Calculated properties

Crystal	Space group	Case	Theory	Remark	Result	expt.
PtPd3	Cmmm	-	HISS	-	density of states within about 0.2 eV of the Fermi level 1.187 states/eV per atom; mean Fermi velocity 3.582 10⁵ m/s	-
wurtzite ZnSe	P63mc	+2% uniaxial strain along [1-100]	Stillinger-Weber (force field)	-	energy relative to the unstrained cell 2.151 meV/atom; uniaxial stress, positive in tension 1.586 GPa	-
Cd4MgS4Te	I-4m2, no. 119	-	r²SCAN	-	mean electron effective mass 0.16 electron masses	-
Lu5ScWO12	P1, no. 1	-	PBEsol	-	bulk modulus 163 GPa	-
LiAuSi2	P-6m2, no. 187	-	PBEsol	without LO-TO splitting	highest zone-center phonon frequency 672 cm⁻¹	-
Ac2O3	P-3m1	at 12 GPa	PBEsol	-	lowest optical phonon at the zone centre (negative if imaginary) 92.91 cm⁻¹	-
LiCdSb	P63mc, no. 186	-	PET-OMat-S (machine-learned potential)	-	shear modulus (Hill average) 14.44 GPa; Young's modulus (Hill average) 36.72 GPa; elastic constant C11 59.70 GPa; elastic constant C12 31.88 GPa; elastic constant C13 7.76 GPa; elastic constant C33 40.29 GPa	-
BaSi2	P4332	-2.4% biaxial strain in the (001) plane	PBEsol	-	calculated band gap 0.00 eV	unstrained BaSi2 (phase not stated): band gap = 1.3 eV (indirect, approximate)
AlB2As3	P3m1, no. 156	-	DD-RSH-CAM	-	calculated smallest direct gap 1.600 eV	-
Bi2OS2	Cmc21, no. 36	-	HSE06	-	calculated smallest direct gap 2.181 eV	Bi2OS2 (tetragonal layered, CeOBiS2 type, P4/nmm): band gap = 0.99 eV (powder, diffuse reflectance)
RbLi2BiBr3Cl3	P1, no. 1	biaxial ε∥ = -1%, (100) plane	HSE06	-	calculated band gap 4.50 eV	-
Pt4SiP	R-3m, no. 166	cell parameters taken from Rh4SiP	optB88-vdW	-	density of states within about 0.2 eV of the Fermi level 0.759 states/eV per atom	-
Ag2In2Zr2Te5Se	Pm	-	PBEsol	-	shear modulus (Hill average) 18.27 GPa; Young's modulus (Hill average) 45.99 GPa; highest zone-centre vibration of the computed cell 209.0 cm⁻¹; energy of mixing from AgInZrTe3 and AgInZrSe3 in the P21/m structure 4.798 meV/atom; Poisson's ratio (Hill average) 0.258; longitudinal speed of sound in a polycrystal 2.872 km/s	-
Cu2GeSe2Te	Imm2, no. 44	-	PET-OMAD-S (machine-learned potential)	-	shear modulus (Hill average) 23.70 GPa; Young's modulus (Hill average) 63.20 GPa; Poisson's ratio (Hill average) 0.333; longitudinal speed of sound in a polycrystal 4.002 km/s; transverse speed of sound in a polycrystal 2.001 km/s; elastic Debye temperature 236.1 K	-
HfCoGe2Si2	R3m	-	HSE06	-	calculated band gap 0.00 eV	-
Ru3CuAl4	Pmmm	-	OFR2	-	formation energy -0.62 eV per atom	-
K2CdF6	Fm-3m	-	PBEsol	without LO-TO splitting	highest zone-center phonon frequency 473 cm⁻¹	-
CaCu2Sn2	C2/m, no. 12	-	r²SCAN+D3(BJ)	-	calculated band gap 0.00 eV	-
sodium hexafluorostannate (Na2SnF6)	P-31m, no. 162	cell parameters taken from Na2TiF6	PBEsol	without LO-TO splitting	highest zone-center phonon frequency 571 cm⁻¹	-
Ba2AsPS6	R3, no. 146	-	DD-PBE0	-	calculated smallest direct gap 3.007 eV	-
Hg3Zn5S5Se3	P3m1, no. 156	+2.4% biaxial (0001) strain at constant perpendicular cell length	PET-OMAD-S (machine-learned potential)	-	energy relative to the unstrained cell 10.52 meV/atom; mean in-plane stress, positive in tension 2.960 GPa	-
LiVOsGe	F-43m	-	MS-PBEl	-	formation energy -0.36 eV per atom	-
MgMn3Se2Te2	P3m1	at 8 GPa	CHGNet 0.3.0 (machine-learned potential)	-	lowest optical phonon at the zone centre (negative if imaginary) -39.71 cm⁻¹	-
C2HgN2S2	C2/m, no. 12	under 0.5 GPa	r²SCAN+D3(BJ)	-	volume 18.8 Å³ per atom	C2HgN2S2 (C2/m) at ambient pressure: volume = 20.12 Å³/atom (diffraction)
Mg2LaAg	F-43m, no. 216	-	r²SCAN	-	elastic constant C44 23.88 GPa; Poisson's ratio (Hill average) 0.318; longitudinal speed of sound in a polycrystal 3.875 km/s; transverse speed of sound in a polycrystal 2.002 km/s; elastic Debye temperature 229.9 K	-
GaGe2SbSe5	P3m1, no. 156	cell parameters taken from ScGe2SbSe5	rVV10	without LO-TO splitting	highest zone-center phonon frequency 223 cm⁻¹	-
TeS2	C2	at 2 GPa	r²SCAN+rVV10	-	lattice constant a 7.406 Å; lattice constant b 3.995 Å; lattice constant c 4.948 Å; density 4.349 g/cm³; mean distance to the nearest neighbour 2.214 Å; shortest distance from S to its first shell of neighbours 2.075 Å	-
LiRhS2	P-3m1, no. 164	-	r²SCAN	-	mean electron effective mass 0.60 electron masses	-
FeTaF6	Fm-3m, no. 225	-	PBEsol	without LO-TO splitting	highest zone-center phonon frequency 581 cm⁻¹	-
MgZnO2	P-3m1, no. 164	under 20 GPa	SCAN+rVV10	doubtful: the cell isn't fully relaxed	volume 8.6 Å³ per atom	-
Be4ZrTi	Immm, no. 71	+1% biaxial (001) strain at constant perpendicular cell length	HSE06	without LO-TO splitting	highest zone-center phonon frequency 620 cm⁻¹	-
ZrRuIrSi2	I-4m2, no. 119	-	r²SCAN-L	-	density of states within about 0.2 eV of the Fermi level 0.424 states/eV per atom	-